ZnSnSe [R3m, #160] / SevenNet-0 (machine-learned potential) (remark: doubtful: it relaxed to a cell whose proportions differ from the given one's by over 8%) / lowest zone-center optical phonon frequency (negative if imaginary): 26.18 1/cm
Na2CdZnF6 [Fm-3m, #225] / HSE06 / formation energy per atom: -2.5 eV/atom
CaFe2O4-type CaGa2O4 / PBEsol / formation energy per atom: -2.3 eV/atom
α-SeO2 / PET-OMat-S+D3(BJ) (machine-learned potential) / V/N: 15 A^3/atom; vs lab value: volume = 14.58 Å³/atom (139 K, diffraction)
Ru7Ni [Pmmm] / HSE12s / DOS within ~0.2 eV of EF: 0.796 states/eV per atom
GdAgS2 [R-3m, #166] / PBEsol / net spin moment: 1.8 μB/atom
CsScS2 [P63/mmc] / revM06 / theoretical energy gap: 4.2 eV
Pt5Zn3 [Cmmm, #65] / r²SCAN / length of lattice vector a: 7.388 angstrom / b-axis lattice constant: 7.945 angstrom / unit-cell parameter c: 3.972 angstrom / density ρ: 16.69 g/cm³ / average nearest-neighbour interatomic distance: 2.669 angstrom / shortest Pt nearest-neighbour distance: 2.601 angstrom
Ge2BiSb3Te8 [Pm] / HSEsol / theoretical energy gap: 0.4 eV
IrCoSi [P4/nmm, #129] / HSE06 / theoretical energy gap: 0.0 eV
Pb2HgS2I2 [C2/m] / LDA (remark: doubtful: it includes the strain energy of another functional's geometry) / formation energy per atom: -0.6 eV/atom
KInBr3 [R3] / PET-MAD-S 1.6+D3(BJ) (machine-learned potential) / V/N: 35 A^3/atom
C7H6N2 [P21] / LDA (remark: doubtful: it includes the strain energy of another functional's geometry) / formation energy per atom: -0.1 eV/atom
FePt4Ni4 [I4/mmm], -2.4% uniaxial strain along [100], other dimensions held / MACE-MPA-0 (machine-learned potential) / E(ε) − E(0): 8.977 meV atom⁻¹ / σ_uniaxial (tensile > 0): -9.430 GPa
C6H2F4 [P21/c] / rVV10 / effective mass of electrons: 2.46 m_0
Cd5HgS5Te [P3m1, #156], 2 GPa / PBE0 (remark: doubtful: the result may owe much to the strain of another method's geometry) / theoretical energy gap: 1.0 eV
Ca2Ag2ZnNi7 [Pm, #6] / PBEsol / V/N: 14 A^3/atom
ReMo3O12 [Im-3m, #229] / PBEsol / isotropic aggregate VP: 8.782 km s⁻¹ / transverse sound velocity vt of the polycrystalline aggregate: 4.875 km s⁻¹ / elastic-constant Debye temperature TD: 679.4 K
Zr2V2SiGe [I4mm, #107] / r²SCAN / density ρ: 6.415 g/cm³ / average nearest-neighbour interatomic distance: 2.634 angstrom / length of lattice vector a: 3.715 angstrom / unit-cell parameter c: 14.45 angstrom / mean first-shell distance at the Zr site: 2.972 angstrom
CuFeS2 [P-4m2, #115], at the lattice parameters of CuAlS2 / r²SCAN / net spin moment: 1.1 μB/atom
Fe4Pt4Ni [I4/mmm, #139], 16 GPa / r²SCAN-L / DOS within ~0.2 eV of EF: 0.934 states/eV per atom / spin polarisation of the electronic states near the Fermi level: -53.26 % / maximum site-projected spin moment: 2.807 Bohr magnetons
Ba2SrMoO6 [Fm-3m, #225] / HSE12s / theoretical energy gap: 3.7 eV
BaTaCoO6 [P312, #149], ↑↑ spin arrangement / PBEsol / theoretical energy gap: 0.0 eV
Pb4HgO5 [I4/m, #87] / PBEsol / effective mass of electrons: 0.32 m_0
PbMg4S3Se2 [Imm2] / PET-MAD-S 1.6 (machine-learned potential) (remark: without LO-TO splitting) / maximum zone-center phonon frequency (no LO-TO splitting): 375 1/cm
MgMn2Cl6 [C2/m, #12] / optB86b-vdW+U (remark: not the ground state) / net spin moment: 1.1 μB/atom
Ag2S3 [Immm, #71] / HSE06 / DOS within ~0.2 eV of EF: 0.219 states/eV per atom
BaPdGa6 [P4/mmm], +2% biaxial strain in the (001) plane / LDA / DOS within ~0.2 eV of EF: 0.374 states/eV per atom
Ti3ZrBi2P2 [P-6m2], at 5 GPa / HSE12s+SOC / DOS within ~0.4 eV of EF: 0.340 states/eV per atom
GaAlS3 [Cmc21], -2.25% biaxial strain in the (010) plane, other dimensions held / PET-OMAD-S+D3(BJ) (machine-learned potential) / E(ε) − E(0): 12.12 meV atom⁻¹ / avg. in-plane stress (+ = tension): -4.922 GPa
Ca2ZrSnS6 [P21/c, #14] / r²SCAN / V/N: 22 A^3/atom
In2Ga4AlP7 [R3m, #160] / r²SCAN / V/N: 22 A^3/atom